Computed values

Formula	Space group	System	Functional	Result	experiment
TmMn6Sn6	P6/mmm	-	PBE	lattice constant a 5.439 Å; lattice constant c 8.967 Å	a = 5.518, c = 9.005 Å
PdAuBi8	C222	-3% biaxial strain in the (100) plane	TPSS	density of states within about 0.2 eV of the Fermi level 0.582 states/eV per atom	-
w-BN	-	-	PET-OMAD-S (machine-learned potential)	lowest optical phonon at the zone centre (negative if imaginary) 446.9 cm⁻¹	-
CuO	P4_2/mmc	on the lattice of AgO	PBEsol	density of states within about 0.2 eV of the Fermi level 0.624 states/eV per atom; mean Fermi velocity 2.746 10⁵ m/s	-